First-principles data

## cubic Cl6Cs2NaYb (No. 225)
TASK results
remark: 4f levels left out
theoretical bandgap energy: 7.28 eV
observed: Cl6Cs2NaYb (Fm-3m): optical gap = 4.12 eV (nanostructure, UV-vis absorption)

## orthorhombic TiZr7 (No. 71)
r2SCAN results
theoretical bandgap energy: 0.00 eV

## MgAu5Zn2 (I4/mmm)
HSE06 results
theoretical bandgap energy: 0.00 eV

## tetragonal AuLa2LiO2Se2 (No. 115)
evGW0@r²SCAN results
theoretical bandgap energy: 2.55 eV

## monoclinic lithium orthovanadate (No. 12)
HSE06 results
theoretical bandgap energy: 2.19 eV
observed: Li3VO4 (Pmn21): optical gap = 3.87 eV (single crystal, UV-visible transmission edge)

## LiLuS2 (R-3m)
DD-r²SCANH results
theoretical bandgap energy: 3.52 eV

## wolframite-type MgWO4 (P2/c), +0.5% biaxial strain in the (001) plane
r²SCAN+rVV10 results
theoretical bandgap energy: 3.72 eV
observed: unstrained MgWO4 (wolframite, P2/c): band gap = 4.06 eV (direct, optical absorption)

## orthorhombic AsIrS (No. 31)
OFR2 results
theoretical bandgap energy: 0.91 eV